compound	symmetry	case	theory	calculated Eg [eV]	measured
γ-Cu3Sn	-	-	GGA-PBEsol	0.00	Cu3Sn (Cmcm): band gap = 0 eV (metallic, no gap)
ZrTiGe	R3m, rhombohedral	-	LDA	0.00	-
ZnO	F-43m, cubic	-4.5% uniaxial strain along [111]	GW (G0W0@PBE)	1.76	unstrained ZnO (zinc blende, F-43m): band gap = 3.27 eV
rocksalt HfC	-	+1.5% shear strain between [001] and [110]	LDA	0.00	-
Ti3AlC	Pm-3m, cubic	-2.25% biaxial strain in the (001) plane, other dimensions held	r²SCAN+rVV10	0.00	-
ScAuSn	P63/mmc	on the lattice of LiAuSn	LDA	0.00	-
zincblende InP	-	-	GGA-PBEsol	0.57	band gap = 1.34 eV (zincblende, 300 K, direct)
cubic SrCl2	-	-	GGA-PBEsol	5.23	band gap = 7.5 eV
NaCl-type KBr	-	-	HSE06@PBE	5.59	band gap = 7.4 eV (rock salt, mostly low-temperature values)
Cu2O	Pn-3m, cubic	+1.5% uniaxial strain along [001], other dimensions held	PBE+D3(BJ)	0.39	unstrained Cu2O (Pn-3m): band gap = 2.1 eV (298 K)
Ba	Im-3m, cubic	-2.4% uniaxial strain along [111]	LDA	0.00	unstrained Ba (bcc, Im-3m): band gap = 0 eV (a metal, no gap)
rhombohedral Al4C3	-	at 4 GPa	HSE	2.19	Al4C3 (R-3m) at ambient pressure: band gap = 2.0 eV (approximate value)
rocksalt MgO	-	-	GGA-PBEsol	4.65	band gap = 7.8 eV
ordered Mg0.5Zn0.5O	P4/mmm, tetragonal	+3% shear strain between [001] and [100]	HSE06@PBE	3.49	Mg0.5Zn0.5O (alloy, P63mc): band gap = 4.5 eV (film)
zincblende CuBr	-	at 2 GPa	B3LYP	1.94	CuBr (cubic, F-43m) at ambient pressure: band gap = 2.94 eV (293 K)
anduoite (RuAs2)	-	at 4 GPa	GW (G0W0@PBEsol)	0.79	RuAs2 (Pnnm) at ambient pressure: band gap = 0.69 eV (powder, temperature-dependent resistivity)